Calculations on SiO<sub>2</sub> (I-4, #82) with rSCAN (remark: doubtful: it includes the strain energy of another functional's geometry) yield a heat of formation of -3.05 eV/atom. Experimentally, SiO2 (α-quartz) has a formation enthalpy of -910.7 kJ/mol, or -3.146 eV/atom (298 K, assessed for consistency with phase equilibria).

With DFT (PBEsol), we obtain for GaScO3 (Cm) (+5.4% shear strain between [001] and [010]) a strain energy of 6.012 meV/atom and a shear stress σ<sub>s</sub> of 3.127 GPa.

Calculations on BaSrFeBiO<sub>6</sub> (F-43m, #216) (+3.6% biaxial strain in the (001) plane, other dimensions held) with DFT (PBEsol) (remark: not the ground state) yield a net magnetic moment μ of 0.30 μB per atom.

Calculations on CaCdGe (P-62m, #189) with DFT (PBE) (remark: doubtful) yield an electronic DOS in a window of about ±0.2 eV centered on the Fermi energy of 0.106 states/eV per atom.

With DFT (r2SCAN), we obtain for Ga4Al3As6Bi (I-4m2) (remark: doubtful: it includes the strain energy of another functional's geometry) a heat of formation of -0.41 eV/atom.

Calculations on InGa<sub>4</sub>AlN<sub>6</sub> (Cm, #8) (-2% biaxial strain in the (010) plane) with DFT (PBEsol) yield a CBM effective mass of 0.18 m₀.

With HSE06@PBE, we obtain for Zn<sub>2</sub>SeTe (P3m1, #156) (+3% shear strain between [11-20] and [1-100]) a theoretical electronic band gap of 1.12 eV. In the lab, unstrained ZnSe0.5Te0.5 (alloy, F-43m) shows a band gap of 2.12 eV.

Calculations on SiC (P-6m2, #187) with GFN1-xTB (tight binding) yield an atomic volume of 9.8 A^3/atom. Experiment gives SiC (R3m) a volume of 10.33 Å³/atom (diffraction).

With DFT (PBEsol), we obtain for Sc<sub>3</sub>TaO<sub>7</sub> (C222<sub>1</sub>, #20) (+1.6% biaxial strain in the (010) plane, other dimensions held) an average distance from each atom to its closest neighbor of 2.022 Å, a minimum first-shell distance around Sc of 2.054 Å and a distance from scandium to the furthest atom in its first coordination sphere of 2.415 Å.

With PET-OMat-S (machine-learned potential), we obtain for CoCu<sub>3</sub> (Pmmm, #47) a B<sub>0</sub> of 154 GPa.

Calculations on CdGeSe<sub>2</sub> (P-6m2, #187) with DFT (LDA) (remark: doubtful) yield an electronic DOS in a window of about ±0.2 eV centered on the Fermi energy of 0.291 states/eV per atom.

Calculations on orthorhombic SnSe (Pnma, #62) with HSE06@PBE (remark: doubtful: the k-points may have missed a band edge, or a crossing of bands) yield a theoretical electronic band gap of 1.21 eV. Experimentally, it has a band gap of 0.92 eV (orthorhombic GeSe-type).

Calculations on BeZnO<sub>2</sub> (P3m1, #156) (-1.5% uniaxial strain along [1-100], other dimensions held) with DFT (PBE) yield a strain energy of 1.479 meV/atom and a σ (uniaxial, tension positive) of -3.328 GPa.

Calculations on Pt3Cd3Ga2 (Pmm2) (+0.8% uniaxial strain along [001]) with DFT (PBE) (remark: doubtful) yield a c-axis length of 4.904 Å.

With DFT (PBEsol), we obtain for WN (P6<sub>3</sub>mc, #186) (remark: doubtful: the average over energy may be far from the value at the Fermi level itself, and can even change the other way) an electronic DOS in a window of about ±0.4 eV centered on the Fermi energy of 0.383 states/eV per atom.

Calculations on Cu<sub>4</sub>OCl<sub>2</sub> (I4/mmm, #139) with DFT (PBE) (remark: doubtful: the gap is so narrow that the bands may be crossed or inverted) yield a theoretical E<sub>g</sub>^dir of 0.857 eV.